Calculated properties

| formula | space group | system | lab value | method | remark | result |
|---|---|---|---|---|---|---|
| SnCd$_2$GeO$_6$ | R3, no. 146 | - | - | r²SCAN | - | hole mass (harmonic mean over directions) 2.096 m_e |
| TaV$_2$TiO$_8$ | Pm, no. 6 | constrained to the TiNb$_2$TaO$_8$ lattice | - | GGA-PBE | - | theoretical band gap 0.00 eV |
| PtHfS$_4$ | P2/m, no. 10 | (100) in-plane biaxial strain of +0.75% | - | SevenNet-0+D3(BJ) (machine-learned potential) | - | energy relative to the unstrained cell 0.816 meV/atom; mean in-plane stress, positive in tension 0.918 GPa |
| Ti5Ga4 | P63/mcm | +3% uniaxial strain along [0001] | unstrained Ti5Ga4 (P63/mcm): volume 16.21 Å³/atom (diffraction) | GGA-PBEsol | - | volume 15.9 Å³ per atom |
| WSiGe | P3$_2$12, no. 153 | uniaxial [0001] strain of +1.5% | - | MACE-MPA-0 (machine-learned potential) | - | energy relative to the unstrained cell 2.633 meV/atom; uniaxial stress, positive in tension 3.920 GPa |
| Zr2S3Se | - | sheet, on the lattice of Sn2S3Se | - | GGA-PBEsol | - | mean distance to the nearest neighbour 2.569 Å; height between the outermost atoms 3.044 Å; mean distance from the Zr site to its 6 nearest neighbours 2.586 Å |
| delta′-NbN | P63/mmc | - | - | GGA-PBE | without LO-TO splitting | highest zone-center phonon frequency 641 cm⁻¹ |
| W$_2$Ta$_2$Se$_5$Te$_3$ | P3m1, no. 156 | (0001) in-plane biaxial strain of +3% | - | rev-vdW-DF2 | - | lattice constant a 3.565 Å; lattice constant c 26.34 Å; density 8.637 g/cm³; mean distance to the nearest neighbour 2.649 Å; shortest distance from Se to its first shell of neighbours 2.591 Å; longest distance from Se to its first shell of neighbours 2.635 Å |